PET-OMAD-S (machine-learned potential) predicts that InSn [I-4m2, #119] has a volume of 26.3 Å³/atom.
Experiment gives Pd (Fm-3m) a volume of 14.75 Å³/atom (diffraction). DFT-PBEsol predicts that dhcp palladium [P63/mmc, #194] has a volume of 14.6 Å³/atom.
Experiment gives Ge (Fd-3m) a volume of 22.63 Å³/atom (diffraction). DFT-PBE gives diamond-cubic germanium [Fd-3m, #227] a volume of 23.9 Å³/atom.
DFT-PBEsol gives Fe2Te3S [Pm] a volume of 18.6 Å³/atom.